DFT results

| compound | symmetry | system | functional | result | lab value |
|---|---|---|---|---|---|
| w-boron nitride | - | +3% biaxial strain in the (0001) plane | PBE+D3(BJ) | volume per atom 6 Å³ per atom | unstrained BN (F-43m): volume 5.91 Å³/atom (diffraction) |
| NiCo3C2 | Pm, monoclinic | -1.2% biaxial strain in the (001) plane | SCAN | mean density of states in a window of roughly ±0.2 eV centred on E_F 0.560 states/eV per atom | - |
| Ge2SbGaTe5 | P3m1, trigonal | -0.8% biaxial strain in the (0001) plane | rev-vdW-DF2 | mean density of states in a window of roughly ±0.2 eV centred on E_F 0.319 states/eV per atom; strain energy per atom 0.858 meV atom⁻¹; average in-plane normal stress (+ tensile, − compressive) -0.562 GPa | - |
| Zn3Se2Te | P3m1, trigonal | - | PET-MAD-S 1.6 (machine-learned potential) | lowest zone-centre optic mode frequency (negative when imaginary) 30.14 1/cm | - |
| SnGeBi4Te8 | - | sheet, -1% uniaxial strain along a shortest lattice vector | DFT (PBEsol) | transverse in-plane strain ε_trans 0.240 % | - |
| ordered YSc0.5Al0.5N2 | P2/m, monoclinic | - | SevenNet-l3i5 (machine-learned potential) | volume per atom 12 Å³ per atom | - |
| Ga7Te10 | R32, rhombohedral | -2% biaxial strain in the (0001) plane | PET-MAD-S 1.6 (machine-learned potential) | strain energy per atom 4.067 meV atom⁻¹; average in-plane normal stress (+ tensile, − compressive) -1.051 GPa | - |
| lithium gallate | P4/mmm, tetragonal | +0.8% uniaxial strain along [001] | SevenNet-l3i5+D3(BJ) (machine-learned potential) | lowest zone-centre optic mode frequency (negative when imaginary) 117.9 1/cm | - |